Computed values

Experiment gives unstrained CdGa2Se4 (I-4) an electron mass of 0.14 m_e (single crystal, 13 K, analysis of measured exciton spectra).
Task: estimate the r2SCAN result for defect chalcopyrite CdGa2Se4 (space group I-4) (-0.75% biaxial strain in the (110) plane).
Answer: electron band mass 0.17 m_e